Computed values

## ordered In<sub>0.75</sub>Ga<sub>0.25</sub>Se (space group #97), (110) biaxial strain, ε<sub>∥</sub> = +2.4%, ε<sub>⊥</sub> = 0
PBEsol results
mean distance to the closest neighbouring atom: 2.809 angstrom
d<sub>min</sub>(Se–first shell): 2.628 angstrom
maximum distance from Se to its first-shell neighbors: 2.634 angstrom

## CoFeB<sub>2</sub> (space group #11)
PET-OMat-S (machine-learned potential) results
B<sub>0</sub>: 270 GPa

## rhombohedral Sb
MACE-MPA-0 (machine-learned potential) results
remark: without LO-TO splitting
highest-frequency Γ mode without LO–TO splitting: 163 cm^-1
measured: highest zone-centre phonon = 150.8 cm⁻¹ (single crystal, 290 K, femtosecond pump-probe reflectivity)

## TiPbO<sub>2</sub>Se (space group #25)
SevenNet-0 (machine-learned potential) results
lowest zone-center optical phonon frequency (negative if imaginary): -86.16 cm^-1

## Co6PdNi (space group Pm), -4.5% biaxial strain in the (001) plane
PET-OMat-S (machine-learned potential) results
average volume per atom: 10.5 A^3/atom

## 4H-SiC (space group #186)
SevenNet-l3i5+D3(BJ) (machine-learned potential) results
average volume per atom: 10.3 A^3/atom
measured: SiC (27-layer polytype, R3m): volume = 10.34 Å³/atom (diffraction)

## ZrGeSi<sub>2</sub>O<sub>8</sub> (space group #160)
PBE results
directionally averaged hole effective mass (harmonic mean): 1.880 m_0

## Ga<sub>2</sub>Sr (space group #191)
TPSS results
average volume per atom: 25.7 A^3/atom

## zinc blende CdS (space group #216)
PBEsol results
remark: without LO-TO splitting
highest-frequency Γ mode without LO–TO splitting: 233 cm^-1
measured: CdS (F-43m): highest zone-centre phonon = 246 cm⁻¹ (film, 4.1 nm, 100 K, in situ resonant Raman)

## Cu<sub>2</sub>Ni (space group #139)
PBE results
remark: doubtful
density of states N(E) averaged over approximately E<sub>F</sub> ± 0.2 eV: 0.670 states/eV per atom

## In<sub>2</sub>GeSiO<sub>7</sub> (space group #8), +2.25% [001]/[010] shear strain
PBE results
calculated band gap: 2.60 eV

## ReWNbS<sub>6</sub>, 2D sheet, uniaxial ΔL/L<sub>0</sub> = -0.5% along the in-plane direction orthogonal to a shortest lattice vector
PBE results
strain-induced change in total energy: 0.321 meV/atom
σ<sub>2D</sub> (uniaxial, tensile positive): -0.663 N/m